Computed values

Q: What does Boltzmann equation in the hybrid HSE06 give for beta-NaGaO2 (temperature: 300)?
A: The mean lattice thermal conductivity at 300 K by the Boltzmann equation in HSE06 is 9.86 W/(m K), the lattice thermal conductivity in its worst direction at 300 K by the Boltzmann equation in HSE06 is 8.65 W/(m K), the ratio of the best direction's lattice thermal conductivity to the worst's at 300 K by the Boltzmann equation in HSE06 is 1.24, the mean width of the phonons, as a share of their frequency, at 300 K by the Boltzmann equation in HSE06 is 1.79 % and the share of the lattice thermal conductivity that is tunnelling between modes at 300 K by the Boltzmann equation in HSE06 is 4.04 %.

Task: estimate the Boltzmann equation in the hybrid HSE06 result for TlY2Cu3O6 in C2/m (temperature: 300, grain: 50).
Answer: mean lattice thermal conductivity at 300 K by the Boltzmann equation in HSE06 11.06 W/(m K), lattice thermal conductivity in its worst direction at 300 K by the Boltzmann equation in HSE06 8.13 W/(m K), ratio of the best direction's lattice thermal conductivity to the worst's at 300 K by the Boltzmann equation in HSE06 2.00, mean width of the phonons, as a share of their frequency, at 300 K by the Boltzmann equation in HSE06 2.50 %, share of the lattice thermal conductivity that is tunnelling between modes at 300 K by the Boltzmann equation in HSE06 2.00 % and mean lattice thermal conductivity in HSE06 at 300 K in grains of 50 nm 4.2 W/(m K)

Task: estimate the Boltzmann equation in the hybrid HSE06 result for ZrO2 in P42/nmc (temperature: 300, grain: 20).
Answer: mean lattice thermal conductivity at 300 K by the Boltzmann equation in HSE06 4.71 W/(m K), lattice thermal conductivity in its worst direction at 300 K by the Boltzmann equation in HSE06 3.81 W/(m K), ratio of the best direction's lattice thermal conductivity to the worst's at 300 K by the Boltzmann equation in HSE06 1.36, mean width of the phonons, as a share of their frequency, at 300 K by the Boltzmann equation in HSE06 6.00 %, share of the lattice thermal conductivity that is tunnelling between modes at 300 K by the Boltzmann equation in HSE06 11.00 % and mean lattice thermal conductivity in HSE06 at 300 K in grains of 20 nm 3.6 W/(m K)
In the lab, it shows a thermal conductivity of 2.5 W/(m K) (tetragonal, ceramic, 293 K, Y2O3-stabilised (Y-TZP)).

Q: What does Boltzmann equation in the hybrid HSE06 give for wurtzite BeS in P6_3mc, no. 186 (temperature: 300)?
A: The mean lattice thermal conductivity at 300 K by the Boltzmann equation in HSE06 is 133.88 W/(m K), the lattice thermal conductivity in its worst direction at 300 K by the Boltzmann equation in HSE06 is 128.86 W/(m K), the ratio of the best direction's lattice thermal conductivity to the worst's at 300 K by the Boltzmann equation in HSE06 is 1.06, the mean width of the phonons, as a share of their frequency, at 300 K by the Boltzmann equation in HSE06 is 0.32 % and the share of the lattice thermal conductivity that is tunnelling between modes at 300 K by the Boltzmann equation in HSE06 is 0.03 %.

Task: estimate the Boltzmann equation in the hybrid HSE06 result for tetragonal Al2WO6 in P4_2/mnm, no. 136 (temperature: 300).
Answer: mean lattice thermal conductivity at 300 K by the Boltzmann equation in HSE06 12.92 W/(m K), lattice thermal conductivity in its worst direction at 300 K by the Boltzmann equation in HSE06 11.53 W/(m K), ratio of the best direction's lattice thermal conductivity to the worst's at 300 K by the Boltzmann equation in HSE06 1.18, mean width of the phonons, as a share of their frequency, at 300 K by the Boltzmann equation in HSE06 1.60 % and share of the lattice thermal conductivity that is tunnelling between modes at 300 K by the Boltzmann equation in HSE06 5.00 %

Q: What does Boltzmann equation in the hybrid HSE06 give for LiCu2TaS4 in P-42m (temperature: 300)?
A: The mean lattice thermal conductivity at 300 K by the Boltzmann equation in HSE06 is 4.19 W/(m K), the lattice thermal conductivity in HSE06 at 300 K in the worst direction is 1.89 W/(m K), the ratio of the lattice thermal conductivity in HSE06 at 300 K in the best direction to that in the worst is 2.8, the mean width of the phonons, as a share of their frequency, in HSE06 at 300 K is 4.1 % and the share of the lattice thermal conductivity that is tunnelling between modes at 300 K by the Boltzmann equation in HSE06 is 2.79 %.

Task: estimate the Boltzmann equation in the hybrid HSE06 result for trigonal ZnHfN2 in P3m1, no. 156 (temperature: 300).
Answer: mean lattice thermal conductivity at 300 K by the Boltzmann equation in HSE06 9.90 W/(m K), lattice thermal conductivity in HSE06 at 300 K in the worst direction 8.20 W/(m K), ratio of the best direction's lattice thermal conductivity to the worst's at 300 K by the Boltzmann equation in HSE06 1.30, mean width of the phonons, as a share of their frequency, at 300 K by the Boltzmann equation in HSE06 2.92 % and share of the lattice thermal conductivity that is tunnelling between modes at 300 K by the Boltzmann equation in HSE06 2.03 %

Q: What does Boltzmann equation in the hybrid HSE06 give for monoclinic Ca3V2O8 in P2_1/c, no. 14 (temperature: 300)?
A: The mean lattice thermal conductivity at 300 K by the Boltzmann equation in HSE06 is 1.95 W/(m K), the lattice thermal conductivity in its worst direction at 300 K by the Boltzmann equation in HSE06 is 1.59 W/(m K), the ratio of the best direction's lattice thermal conductivity to the worst's at 300 K by the Boltzmann equation in HSE06 is 1.48, the mean width of the phonons, as a share of their frequency, at 300 K by the Boltzmann equation in HSE06 is 3.04 % and the share of the lattice thermal conductivity that is tunnelling between modes at 300 K by the Boltzmann equation in HSE06 is 18.93 %.
Experiment gives Ca3V2O8 (R3c) a thermal conductivity of 0.014 W/(cm K), or 1.4 W/(m K) (single crystal).

Q: What does Boltzmann equation in the hybrid HSE06 give for rutile HfO2 in P4_2/mnm, no. 136 (temperature: 300, grain: 20)?
A: The mean lattice thermal conductivity at 300 K by the Boltzmann equation in HSE06 is 27.78 W/(m K), the lattice thermal conductivity in its worst direction at 300 K by the Boltzmann equation in HSE06 is 23.48 W/(m K), the ratio of the best direction's lattice thermal conductivity to the worst's at 300 K by the Boltzmann equation in HSE06 is 1.55, the mean width of the phonons, as a share of their frequency, at 300 K by the Boltzmann equation in HSE06 is 1.40 %, the share of the lattice thermal conductivity that is tunnelling between modes at 300 K by the Boltzmann equation in HSE06 is 1.00 % and the mean lattice thermal conductivity in HSE06 at 300 K in grains of 20 nm is 9 W/(m K).
Experiment gives HfO2 (phase not stated) a thermal conductivity of 1.73 W/(m K) (ceramic, density 9.0 g/cm3).

Q: What does Boltzmann equation in the hybrid HSE06 give for cubic LaNiBi in F-43m, no. 216 (temperature: 300)?
A: The mean lattice thermal conductivity at 300 K by the Boltzmann equation in HSE06 is 4.56 W/(m K), the lattice thermal conductivity in its worst direction at 300 K by the Boltzmann equation in HSE06 is 4.56 W/(m K), the ratio of the best direction's lattice thermal conductivity to the worst's at 300 K by the Boltzmann equation in HSE06 is 1.00, the mean width of the phonons, as a share of their frequency, in HSE06 at 300 K is 1.3 % and the share of the lattice thermal conductivity that is tunnelling between modes at 300 K by the Boltzmann equation in HSE06 is 1.94 %.

Q: What does Boltzmann equation in the hybrid HSE06 give for orthorhombic AlV3O6F2 in Pmma, no. 51 (temperature: 300) (remark: without scattering by spins)?
A: The mean lattice thermal conductivity at 300 K by the Boltzmann equation in HSE06 is 19.21 W/(m K), the lattice thermal conductivity in HSE06 at 300 K in the worst direction is 4.32 W/(m K) and the ratio of the lattice thermal conductivity in HSE06 at 300 K in the best direction to that in the worst is 7.7.

Q: What does Boltzmann equation in the hybrid HSE06 give for rhombohedral MgB2N2 in R-3m, no. 166 (temperature: 300, grain: 20)?
A: The mean lattice thermal conductivity at 300 K by the Boltzmann equation in HSE06 is 75.81 W/(m K), the lattice thermal conductivity in its worst direction at 300 K by the Boltzmann equation in HSE06 is 57.65 W/(m K), the ratio of the best direction's lattice thermal conductivity to the worst's at 300 K by the Boltzmann equation in HSE06 is 1.47, the mean width of the phonons, as a share of their frequency, at 300 K by the Boltzmann equation in HSE06 is 0.43 %, the share of the lattice thermal conductivity that is tunnelling between modes at 300 K by the Boltzmann equation in HSE06 is 0.30 % and the mean lattice thermal conductivity in HSE06 at 300 K in grains of 20 nm is 24.1 W/(m K).

Q: What does Boltzmann equation in the hybrid HSE06 give for tetragonal LiBe2BO4 in I-42m, no. 121 (temperature: 300)?
A: The mean lattice thermal conductivity at 300 K by the Boltzmann equation in HSE06 is 88.69 W/(m K), the lattice thermal conductivity in its worst direction at 300 K by the Boltzmann equation in HSE06 is 87.00 W/(m K), the ratio of the best direction's lattice thermal conductivity to the worst's at 300 K by the Boltzmann equation in HSE06 is 1.06, the mean width of the phonons, as a share of their frequency, at 300 K by the Boltzmann equation in HSE06 is 0.30 % and the share of the lattice thermal conductivity that is tunnelling between modes at 300 K by the Boltzmann equation in HSE06 is 0.34 %.

Task: estimate the Boltzmann equation in the hybrid HSE06 result for KTaO3 in Pm-3m (temperature: 300).
Answer: mean lattice thermal conductivity at 300 K by the Boltzmann equation in HSE06 6.58 W/(m K), lattice thermal conductivity in its worst direction at 300 K by the Boltzmann equation in HSE06 6.58 W/(m K), ratio of the best direction's lattice thermal conductivity to the worst's at 300 K by the Boltzmann equation in HSE06 1.00, mean width of the phonons, as a share of their frequency, at 300 K by the Boltzmann equation in HSE06 4.68 % and share of the lattice thermal conductivity that is tunnelling between modes at 300 K by the Boltzmann equation in HSE06 9.91 %
Experimentally, it has a thermal conductivity of 13.1 W/(m K) (300 K).

Task: estimate the Boltzmann equation in the hybrid HSE06 result for wurtzite AlSb in P6_3mc, no. 186 (temperature: 300).
Answer: mean lattice thermal conductivity at 300 K by the Boltzmann equation in HSE06 48.86 W/(m K), lattice thermal conductivity in its worst direction at 300 K by the Boltzmann equation in HSE06 47.25 W/(m K), ratio of the best direction's lattice thermal conductivity to the worst's at 300 K by the Boltzmann equation in HSE06 1.05, mean width of the phonons, as a share of their frequency, at 300 K by the Boltzmann equation in HSE06 0.18 % and share of the lattice thermal conductivity that is tunnelling between modes at 300 K by the Boltzmann equation in HSE06 0.03 %
As measured, AlSb (F-43m) has a thermal conductivity of 0.56 W/(cm K).

Q: What does Boltzmann equation in the hybrid HSE06 give for tetragonal ZnAl2SnN4 in P-42m, no. 111 (temperature: 300, grain: 20)?
A: The mean lattice thermal conductivity at 300 K by the Boltzmann equation in HSE06 is 76.64 W/(m K), the lattice thermal conductivity in its worst direction at 300 K by the Boltzmann equation in HSE06 is 63.70 W/(m K), the ratio of the best direction's lattice thermal conductivity to the worst's at 300 K by the Boltzmann equation in HSE06 is 1.30, the mean width of the phonons, as a share of their frequency, at 300 K by the Boltzmann equation in HSE06 is 0.47 %, the share of the lattice thermal conductivity that is tunnelling between modes at 300 K by the Boltzmann equation in HSE06 is 0.18 % and the mean lattice thermal conductivity in HSE06 at 300 K in grains of 20 nm is 11.3 W/(m K).

Q: What does Boltzmann equation in the hybrid HSE06 give for hexagonal YNb3O6 in P-62m, no. 189 (temperature: 300)?
A: The mean lattice thermal conductivity at 300 K by the Boltzmann equation in HSE06 is 34.22 W/(m K), the lattice thermal conductivity in its worst direction at 300 K by the Boltzmann equation in HSE06 is 16.66 W/(m K), the ratio of the best direction's lattice thermal conductivity to the worst's at 300 K by the Boltzmann equation in HSE06 is 2.58, the mean width of the phonons, as a share of their frequency, at 300 K by the Boltzmann equation in HSE06 is 0.39 % and the share of the lattice thermal conductivity that is tunnelling between modes at 300 K by the Boltzmann equation in HSE06 is 0.65 %.

Q: What does Boltzmann equation in the hybrid HSE06 give for cubic Tl4Al3Si3O12F in P-43n, no. 218 (temperature: 300)?
A: The mean lattice thermal conductivity at 300 K by the Boltzmann equation in HSE06 is 1.58 W/(m K), the lattice thermal conductivity in its worst direction at 300 K by the Boltzmann equation in HSE06 is 1.58 W/(m K), the ratio of the best direction's lattice thermal conductivity to the worst's at 300 K by the Boltzmann equation in HSE06 is 1.00, the mean width of the phonons, as a share of their frequency, in HSE06 at 300 K is 4.9 % and the share of the lattice thermal conductivity that is tunnelling between modes in HSE06 at 300 K is 37 %.

Q: What does Boltzmann equation in the hybrid HSE06 give for triclinic BaSrPbSi3O9 in P-1, no. 2 (temperature: 300)?
A: The mean lattice thermal conductivity at 300 K by the Boltzmann equation in HSE06 is 1.64 W/(m K), the lattice thermal conductivity in its worst direction at 300 K by the Boltzmann equation in HSE06 is 1.09 W/(m K), the ratio of the best direction's lattice thermal conductivity to the worst's at 300 K by the Boltzmann equation in HSE06 is 2.21, the mean width of the phonons, as a share of their frequency, in HSE06 at 300 K is 2.3 % and the share of the lattice thermal conductivity that is tunnelling between modes at 300 K by the Boltzmann equation in HSE06 is 14.47 %.

Task: estimate the Boltzmann equation in the hybrid HSE06 result for tetragonal CuBe2BS4 in I-42m, no. 121 (temperature: 300).
Answer: mean lattice thermal conductivity at 300 K by the Boltzmann equation in HSE06 21.16 W/(m K), lattice thermal conductivity in its worst direction at 300 K by the Boltzmann equation in HSE06 20.70 W/(m K), ratio of the best direction's lattice thermal conductivity to the worst's at 300 K by the Boltzmann equation in HSE06 1.07, mean width of the phonons, as a share of their frequency, at 300 K by the Boltzmann equation in HSE06 0.81 % and share of the lattice thermal conductivity that is tunnelling between modes at 300 K by the Boltzmann equation in HSE06 0.98 %

Q: What does Boltzmann equation in the hybrid HSE06 give for orthorhombic Cs2Te3 in Cmc2_1, no. 36 (temperature: 300) (remark: relaxed again to a volume 12% larger than its try's)?
A: The mean lattice thermal conductivity at 300 K by the Boltzmann equation in HSE06 is 0.26 W/(m K), the lattice thermal conductivity in its worst direction at 300 K by the Boltzmann equation in HSE06 is 0.24 W/(m K), the ratio of the best direction's lattice thermal conductivity to the worst's at 300 K by the Boltzmann equation in HSE06 is 1.25, the mean width of the phonons, as a share of their frequency, at 300 K by the Boltzmann equation in HSE06 is 5.89 % and the share of the lattice thermal conductivity that is tunnelling between modes at 300 K by the Boltzmann equation in HSE06 is 26.66 %.

Task: estimate the Boltzmann equation in the hybrid HSE06 result for rhombohedral CsTlTi4V6O24 in R-3, no. 148 (temperature: 300).
Answer: mean lattice thermal conductivity at 300 K by the Boltzmann equation in HSE06 1.48 W/(m K), lattice thermal conductivity in its worst direction at 300 K by the Boltzmann equation in HSE06 1.47 W/(m K), ratio of the best direction's lattice thermal conductivity to the worst's at 300 K by the Boltzmann equation in HSE06 1.02, mean width of the phonons, as a share of their frequency, at 300 K by the Boltzmann equation in HSE06 6.10 % and share of the lattice thermal conductivity that is tunnelling between modes at 300 K by the Boltzmann equation in HSE06 63.65 %

Task: estimate the Boltzmann equation in the hybrid HSE06 result for hexagonal BaNiO3 in P6_3cm, no. 185 (temperature: 300).
Answer: mean lattice thermal conductivity at 300 K by the Boltzmann equation in HSE06 14.63 W/(m K), lattice thermal conductivity in its worst direction at 300 K by the Boltzmann equation in HSE06 2.38 W/(m K), ratio of the best direction's lattice thermal conductivity to the worst's at 300 K by the Boltzmann equation in HSE06 16.45, mean width of the phonons, as a share of their frequency, at 300 K by the Boltzmann equation in HSE06 1.40 % and share of the lattice thermal conductivity that is tunnelling between modes at 300 K by the Boltzmann equation in HSE06 5.00 %

Task: estimate the Boltzmann equation in the hybrid HSE06 result for orthorhombic ZnCoAlO4 in Imma, no. 74 (temperature: 300).
Answer: mean lattice thermal conductivity at 300 K by the Boltzmann equation in HSE06 42.71 W/(m K), lattice thermal conductivity in HSE06 at 300 K in the worst direction 41.1 W/(m K), ratio of the best direction's lattice thermal conductivity to the worst's at 300 K by the Boltzmann equation in HSE06 1.11, mean width of the phonons, as a share of their frequency, at 300 K by the Boltzmann equation in HSE06 0.53 % and share of the lattice thermal conductivity that is tunnelling between modes at 300 K by the Boltzmann equation in HSE06 0.72 %

Task: estimate the Boltzmann equation in the hybrid HSE06 result for rhombohedral Mn6TeO12 in R-3, no. 148 (temperature: 300) (remark: without scattering by spins).
Answer: mean lattice thermal conductivity at 300 K by the Boltzmann equation in HSE06 4.17 W/(m K), lattice thermal conductivity in its worst direction at 300 K by the Boltzmann equation in HSE06 2.61 W/(m K) and ratio of the best direction's lattice thermal conductivity to the worst's at 300 K by the Boltzmann equation in HSE06 1.90

Q: What does Boltzmann equation in the hybrid HSE06 give for orthorhombic BaCu2O4 in Fmmm, no. 69 (temperature: 300)?
A: The mean lattice thermal conductivity at 300 K by the Boltzmann equation in HSE06 is 10.39 W/(m K), the lattice thermal conductivity in its worst direction at 300 K by the Boltzmann equation in HSE06 is 2.59 W/(m K), the ratio of the best direction's lattice thermal conductivity to the worst's at 300 K by the Boltzmann equation in HSE06 is 9.74, the mean width of the phonons, as a share of their frequency, at 300 K by the Boltzmann equation in HSE06 is 1.93 % and the share of the lattice thermal conductivity that is tunnelling between modes at 300 K by the Boltzmann equation in HSE06 is 4.10 %.

Task: estimate the Boltzmann equation in the hybrid HSE06 result for layered LiCoO2 in R-3m (temperature: 300).
Answer: mean lattice thermal conductivity at 300 K by the Boltzmann equation in HSE06 24.94 W/(m K), lattice thermal conductivity in its worst direction at 300 K by the Boltzmann equation in HSE06 7.58 W/(m K), ratio of the best direction's lattice thermal conductivity to the worst's at 300 K by the Boltzmann equation in HSE06 4.44, mean width of the phonons, as a share of their frequency, at 300 K by the Boltzmann equation in HSE06 1.70 % and share of the lattice thermal conductivity that is tunnelling between modes at 300 K by the Boltzmann equation in HSE06 1.00 %
Experiment gives it a thermal conductivity of 4 W/(m K) (polycrystal, 280 K, steady-state).

Task: estimate the Boltzmann equation in the hybrid HSE06 result for rhombohedral NiPtO3 in R3c, no. 161 (temperature: 300) (remark: without scattering by spins).
Answer: mean lattice thermal conductivity at 300 K by the Boltzmann equation in HSE06 44.54 W/(m K), lattice thermal conductivity in its worst direction at 300 K by the Boltzmann equation in HSE06 42.89 W/(m K) and ratio of the best direction's lattice thermal conductivity to the worst's at 300 K by the Boltzmann equation in HSE06 1.12

Task: estimate the Boltzmann equation in the hybrid HSE06 result for rhombohedral GeMoN4 in R3m, no. 160 (temperature: 300, grain: 20).
Answer: mean lattice thermal conductivity at 300 K by the Boltzmann equation in HSE06 100.58 W/(m K), lattice thermal conductivity in its worst direction at 300 K by the Boltzmann equation in HSE06 93.47 W/(m K), ratio of the best direction's lattice thermal conductivity to the worst's at 300 K by the Boltzmann equation in HSE06 1.23, mean width of the phonons, as a share of their frequency, at 300 K by the Boltzmann equation in HSE06 0.35 %, share of the lattice thermal conductivity that is tunnelling between modes at 300 K by the Boltzmann equation in HSE06 0.08 % and mean lattice thermal conductivity in HSE06 at 300 K in grains of 20 nm 14.5 W/(m K)

Q: What does Boltzmann equation in the hybrid HSE06 give for tetragonal LiMg2AlS4 in I-4, no. 82 (temperature: 300)?
A: The mean lattice thermal conductivity at 300 K by the Boltzmann equation in HSE06 is 17.55 W/(m K), the lattice thermal conductivity in its worst direction at 300 K by the Boltzmann equation in HSE06 is 15.71 W/(m K), the ratio of the best direction's lattice thermal conductivity to the worst's at 300 K by the Boltzmann equation in HSE06 is 1.18, the mean width of the phonons, as a share of their frequency, at 300 K by the Boltzmann equation in HSE06 is 0.75 % and the share of the lattice thermal conductivity that is tunnelling between modes at 300 K by the Boltzmann equation in HSE06 is 0.69 %.

Task: estimate the Boltzmann equation in the hybrid HSE06 result for trigonal KCoMn2O6 in P-31m, no. 162 (temperature: 300) (remark: without scattering by spins).
Answer: mean lattice thermal conductivity at 300 K by the Boltzmann equation in HSE06 25.88 W/(m K), lattice thermal conductivity in its worst direction at 300 K by the Boltzmann equation in HSE06 1.99 W/(m K) and ratio of the best direction's lattice thermal conductivity to the worst's at 300 K by the Boltzmann equation in HSE06 19.05

Q: What does Boltzmann equation in the hybrid HSE06 give for rhombohedral ScAlO3 in R3c, no. 161 (temperature: 300, grain: 20)?
A: The mean lattice thermal conductivity at 300 K by the Boltzmann equation in HSE06 is 15.27 W/(m K), the lattice thermal conductivity in its worst direction at 300 K by the Boltzmann equation in HSE06 is 14.90 W/(m K), the ratio of the best direction's lattice thermal conductivity to the worst's at 300 K by the Boltzmann equation in HSE06 is 1.04, the mean width of the phonons, as a share of their frequency, at 300 K by the Boltzmann equation in HSE06 is 1.30 %, the share of the lattice thermal conductivity that is tunnelling between modes at 300 K by the Boltzmann equation in HSE06 is 3.24 % and the mean lattice thermal conductivity in HSE06 at 300 K in grains of 20 nm is 5.5 W/(m K).